First-principles data

1. Hg3STe2 (space group No. 156): PBE+D3 (remark: doubtful) G_Hill 10.84 GPa, E_VRH 29.94 GPa, C11 61.27 GPa, C12 33.25 GPa, C13 30.41 GPa, C33 68.57 GPa
2. ordered Ta0.5Nb0.5N (space group No. 174): PET-OMat-S (machine-learned potential) G_Hill 168.9 GPa, E_VRH 425.1 GPa, C11 490.2 GPa, C12 212.8 GPa, C13 158.1 GPa, C33 605.7 GPa
3. NbP (space group No. 109): AM05 G_Hill 113.8 GPa, E_VRH 288.3 GPa, C11 349.5 GPa, C12 168.8 GPa, C13 137.2 GPa, C33 280.8 GPa [experiment: C11 = 350 GPa (tetragonal non-centrosymmetric, single crystal, 77 K, ultrasound pulse-echo), C33 = 280 GPa (tetragonal, 1.8 K, ultrasound pulse-echo with density)]
4. CsI (space group No. 194), external pressure of 1 GPa: PET-MAD-S 1.6 (machine-learned potential) G_Hill 3.81 GPa, E_VRH 10.44 GPa, C11 13.99 GPa, C12 12.07 GPa, C13 12.10 GPa, C33 22.56 GPa [experiment: CsI (Pm-3m) at ambient pressure: Young's modulus = 18 GPa; CsI (cubic, Pm-3m) at ambient pressure: shear modulus = 7.1 GPa (293 K, polycrystalline average calculated from single-crystal elastic data)]